First-principles data

r2SCAN predicts that hexagonal BaCaO2 [P63/mmc] has a theoretical band gap of 3.31 eV. r2SCAN predicts that monoclinic Al3CuY2 [Cm] has a lattice constant a of 10.38 Å, a lattice constant b of 4.455 Å, a lattice constant c of 7.176 Å, a density of 4.399 g/cm³, a mean distance to the nearest neighbour of 2.724 Å and a β of the conventional cell of 132.8 °. MS2 gives rhombohedral K3SbSe3 [R3m] a volume of 33.6 Å³/atom. Experiment gives K3SbSe3 (P213) a volume of 33.51 Å³/atom (diffraction). PBEsol gives Co4HfTiSi4 [Cmmm] a resistivity at 300 K of 15.7 μΩ cm.